Band gap: theory against experiment

B1 CsH
- calculated, revPBE+D3: 2.57 eV
- calculated, PBE0: 3.30 eV
- calculated, DFT-PBEsol: 2.05 eV
- calculated, DFT-PBE: 2.34 eV
- calculated, PBE+D3: 2.30 eV
- calculated, GW (G0W0 from PBE): 4.20 eV
- calculated, DFT-HSE06: 3.22 eV
- calculated, mBJ: 4.34 eV
- measured: 4.4 eV (at zero pressure)

Mn5Si3-type Y5Si3
- calculated, DFT-r2SCAN: 0.00 eV
- calculated, DFT-PBE: 0.00 eV
- calculated, r2SCAN+rVV10: 0.00 eV
- calculated, DFT (LDA): 0.00 eV
- calculated, TPSS: 0.00 eV
- calculated, revTPSS: 0.00 eV
- calculated, DFT-PBEsol: 0.00 eV
- measured: 0 eV (a metal, no gap)

Zn2P2S6 (C2/m)
- calculated, DFT (LDA): 1.84 eV
- calculated, PBE0: 3.88 eV
- calculated, GW (G0W0 from r2SCAN): 3.49 eV
- calculated, r2SCAN+D3: 2.55 eV
- calculated, DFT-PBEsol: 1.98 eV
- calculated, DFT-r2SCAN: 2.49 eV
- calculated, revPBE+D3: 2.19 eV
- calculated, DFT-PBE: 1.97 eV
- measured: 3.4 eV (optical gap)
- measured: 3.5 eV
- measured: 3.3 eV (optical gap, taking the gap as direct, at room temperature, from a Tauc plot of absorption, on a single crystal)

Y3Pt2 (R-3)
- calculated, DFT-r2SCAN: 0.00 eV
- calculated, r2SCAN+rVV10: 0.00 eV
- measured: 0 eV (a metal, no gap)

Hf2InC MAX phase
- calculated, DFT (LDA): 0.00 eV
- calculated, DFT-r2SCAN: 0.00 eV
- calculated, DFT-PBEsol: 0.00 eV
- calculated, vdW-DF2: 0.00 eV
- calculated, SCAN: 0.00 eV
- calculated, MS0: 0.00 eV
- calculated, DFT-HSE06: 0.00 eV
- calculated, r2SCAN+rVV10: 0.00 eV
- measured: 0 eV (211 MAX phase, a metal, no gap)

Mg10Ir19B16 (I-43m)
- calculated, DFT-r2SCAN: 0.00 eV
- measured: 0 eV (a metal, no gap)

cubic Laves phase EuIr2
- calculated, DFT-PBE: 0.00 eV
- calculated, DFT-r2SCAN: 0.00 eV
- calculated, DFT-PBEsol: 0.00 eV
- calculated, mBEEF: 0.00 eV
- calculated, WC: 0.00 eV
- calculated, DFT-HSE06: 0.00 eV
- measured: 0 eV (a metal, no gap)

SrPd3O4 (Pm-3n)
- calculated, DFT-r2SCAN: 0.00 eV
- calculated, DFT-PBE: 0.00 eV
- calculated, r2SCAN+rVV10: 0.00 eV
- calculated, r2SCANh: 0.00 eV
- calculated, DFT-HSE06: 0.31 eV
- calculated, HSE06 with spin-orbit coupling: 0.24 eV
- calculated, PBEsol with ACBN0's U's: 0.00 eV
- measured: 0.22 eV (cubic NaPt3O4-type, ceramic, transport measurements)